First-principles data

At the r2SCAN+SOC level, GeIrRuV [#99] shows an atomic volume of 14 A^3/atom.
At the PET-OMat-S (machine-learned potential) level, CNTi2 [#160] shows an atomic volume of 13 A^3/atom.
According to PBEsol, CaP2Rh2 [#139] has an atomic volume of 15 A^3/atom.
At the PBEsol level, AsIn4P3 [#160] shows an atomic volume of 26 A^3/atom.
According to r²SCAN, zinc-blende SiGe [F-43m] (-1.6% biaxial strain in the (001) plane) has an atomic volume of 21 A^3/atom.
According to PBE+D3, antifluorite K2S has an atomic volume of 34 A^3/atom. In experiments on K2S (Fm-3m), the volume is 33.65 Å³/atom (diffraction).
At the PBEsol level, GaAlP2 [R3m] shows an atomic volume of 20 A^3/atom.
According to rigid-ion Morse (force field), Li2O [#225] (at a pressure of 10 GPa) has an atomic volume of 8 A^3/atom. As measured, Li2O (Fm-3m) at ambient pressure has a volume of 8.26 Å³/atom (diffraction).